Calculated properties

DFT (LDA) gives the (11-20) surface of NiAuSn2 (space group P-3m1) (8.4 Å film) a calculated energy band gap of 0.00 eV. DFT-PBEsol predicts that HfO₂STeZr (space group P2₁, No. 4) has a calculated energy band gap of 1.66 eV. PBE+D3(BJ) gives CuLaOSb(100) (space group P4/nmm, No. 129) (thickness t = 8.2 Å) a calculated energy band gap of 0.00 eV. hybrid DFT (HSE06) predicts that O₃Sb₂ (space group Pccn, No. 56) has a calculated energy band gap of 2.93 eV. Experimentally, O3Sb2 (Pccn) has an optical gap of 3.32 eV (taking the transition as direct, at an unstated temperature, by diffuse reflectance, on a powder). PW91 predicts that RbAgHfTe3 (space group P21/m) has a calculated energy band gap of 0.20 eV. SCAN predicts that tetragonal SrHfO3 (space group I4/mcm) has a calculated energy band gap of 4.58 eV. As measured, SrHfO3 (cubic perovskite, Pm-3m) has a band gap of 6.1 eV. HSE06@PBE gives rutile O₂Sn(100) (thickness t = 11.9 Å) a calculated energy band gap of 2.93 eV. In experiments on bulk O2Sn (P42/mnm), the band gap is 3.6 eV (bulk). DFT-PBE gives AlN₄Ti₃ (space group P4̄3m, No. 215) a calculated energy band gap of 0.00 eV. HSEsol predicts that wurtzite AlP (space group P63mc) has a calculated energy band gap of 2.59 eV. When AlP (phase not stated) is measured, the band gap is 2.45 eV (approximate). revPBE predicts that Au₂BaO₄Pb(010) (space group C2/m, No. 12) (thickness t = 7.6 Å) has a calculated energy band gap of 0.22 eV. HSE06@PBE gives GaInN₂(010) (space group Pmc2₁, No. 26) (thickness t = 17.5 Å) a calculated energy band gap of 1.45 eV. As measured, In0.5Ga0.5N (alloy, wurtzite, P63mc) has a band gap of 1.75 eV (film, 295 K, optical absorption). DFT-PBE gives Cd₃Se₂Te₂Zn(010) (space group Cm, No. 8) (thickness t = 4.4 Å) a calculated energy band gap of 1.99 eV. HSE06@PBE gives Cd₃SeTe₂ (space group Imm2, No. 44) a calculated energy band gap of 1.33 eV. hybrid DFT (HSE06) gives the (100) surface of NbP2 (space group C2/m) (11.6 Å film) a calculated energy band gap of 0.00 eV. DFT (r2SCAN) predicts that a (001) film of TiSi2 (about 11 Å thick, with Ta for the outermost Ti) has a calculated energy band gap of 0.00 eV. PW91 gives the (110) surface of Ta2NbRu3 (space group P4/mmm) (6.5 Å film) a calculated energy band gap of 0.00 eV. PBE+D3(BJ) gives BiSSbTe₂ (space group C2/m, No. 12) a calculated energy band gap of 0.00 eV. HSE06@PBE predicts that Br₂Cl₂Cs₃Rb (space group I4/mmm, No. 139) has a calculated energy band gap of 5.52 eV. DFT-PBE predicts that wurtzite AlN(101̄0) (thickness t = 10.8 Å) has a calculated energy band gap of 2.62 eV. Experimentally, bulk AlN (2H, P63mc) has a band gap of 6.2 eV (300 K). optB88-vdW predicts that CrHfN₃Ti(010) (space group Imm2, No. 44) (thickness t = 6.5 Å) has a calculated energy band gap of 0.00 eV. HSE06@PBE gives GeHfO₈Sn₂ (space group Pmmm, No. 47) a calculated energy band gap of 3.04 eV. HSE06@PBE predicts that diamond cubic Si has a calculated energy band gap of 1.13 eV. Experiment gives it a band gap of 1.11 eV (300 K). DFT (r2SCAN) predicts that CSeTa₂(010) (space group Imm2, No. 44) (thickness t = 8.1 Å) has a calculated energy band gap of 0.00 eV. HSE06@PBE predicts that HfS₆Zr₂ (space group C2/m, No. 12) has a calculated energy band gap of 1.64 eV.